Simulation summary

We ran LDA on TiSe2 [P42/nmc] and found that its computed electronic band gap is 0.0 eV. Measurements on TiSe2 (1T, normal (undistorted) phase, P-3m1) find a band gap of 0.08 eV (single crystal, ARPES).

When Al<sub>4</sub>Te<sub>2</sub>SeS [P3m1, No. 156] (lattice fixed to that of Ga<sub>4</sub>Te<sub>2</sub>SeS) is calculated with HSE06@PBE, the computed electronic band gap is 1.3 eV.